DFT results

crystal, space group, case, functional, remark, result, measured
O3PtSr, #63, -, N12, doubtful, one-third of the trace of the high-frequency dielectric tensor 7.278; direction-averaged n(0) 2.698, -
ordered Ga0.2Al0.8P0.2Sb0.8, #160, (0001) in-plane biaxial strain of +1%, DFT (PBEsol), without LO-TO splitting, highest Γ-point phonon frequency 411 cm^-1, -
AgKSe, #129, -, PET-MAD-S 1.6 (machine-learned potential), -, volume 26.2 Å^3/atom, volume = 25.84 Å³/atom (diffraction)
ordered In0.5Ga0.25Al0.25Sb, #8, -, HSE06 hybrid DFT, -, "calculated direct gap Eg,dir 0.565 eV", -